First-principles data

## BaGa2H2 (space group P-3m1), -1.5% uniaxial strain along [0001]
DFT-r2SCAN results
unit-cell parameter a: 4.524 Å
lattice constant c: 4.882 Å
density: 5.350 g/cm^3
average distance from each atom to its closest neighbor: 1.874 Å
smallest first-neighbour distance of barium: 2.683 Å
longest Ba bond length in the first coordination shell: 2.683 Å
observed: unstrained BaGa2H2 (P-3m1): a = 4.529, c = 4.899 Å (diffraction)

## MoW2S6, freestanding sheet, biaxially strained in plane by +1%
DFT-PBE results
E_vac − E_CBM: 4.26 eV

## L12 TaIr3 (space group Pm-3m)
DFT-PBEsol results
N(E) within ~0.2 eV of E_F: 0.369 states/eV per atom
average Fermi velocity: 6.014 10⁵ m/s

## Ge3SiC2 (space group P3m1)
r2SCAN+SOC results
remark: doubtful: it includes the strain energy of another functional's geometry
E_form: 0.38 eV/atom

## MoNb3Se6Te2 (space group Pm)
DFT (LDA) results
remark: doubtful
N(E) within ~0.4 eV of E_F: 0.624 states/eV per atom

## Al2NP (space group P3m1), +1% (0001) biaxial strain
DFT-PBEsol results
lowest optical-branch frequency at the BZ center (negative for an imaginary mode): 143.9 cm⁻¹

## pyrite-type PtBi2 (space group Pa-3)
DFT-PBE results
volume: 27.0 Å³ per atom
observed: volume = 25.09 Å³/atom (diffraction)

## Ga2AlAs3 (space group Imm2), +2% biaxial strain in the (001) plane
GW (G0W0 from PBE) results
theoretical E_g^dir: 1.474 eV

## ZnMgSe2 (space group P63mc), +2.4% (0001) biaxial strain
DFT-PBE results
strain perpendicular to the (0001) plane: -1.754 %

## In3GaO6 (space group R-3), R-3 order with 50% unlike pairs
DFT-PBE results
energy relative to the ordered R3 structure: 6.417 meV per atom

## rock-salt HgS (space group Fm-3m), at 6 GPa
DFT-r2SCAN results
N(E) within ~0.2 eV of E_F: 0.414 states/eV per atom
average Fermi velocity: 5.619 10⁵ m/s

## GaAg4V2Si (space group R-3m)
DFT (LDA) results
N(E) within ~0.2 eV of E_F: 0.988 states/eV per atom
spin polarization around the Fermi energy: 67.56 %
highest spin magnetic moment among all atomic sites: 2.326 μ_B